perovskite CuSeO3 (Pnma): calculated and measured properties

Net moment. In the lab it is 0.16 μB (saturation moment per atom, powder, SQUID magnetometry in 1 T) and 0.14 μB (saturation moment per atom, powder, magnetometry). Calculations give 0.2 μB/atom with r²SCAN+U+rVV10, 0.2 μB/atom with DFT (r2SCAN), 0.2 μB/atom with r²SCAN+U and 0.2 μB/atom with r²SCAN+rVV10.

Curie temperature. Experiment gives 29 K (perovskite). Calculations give 36 K with DFT (r2SCAN).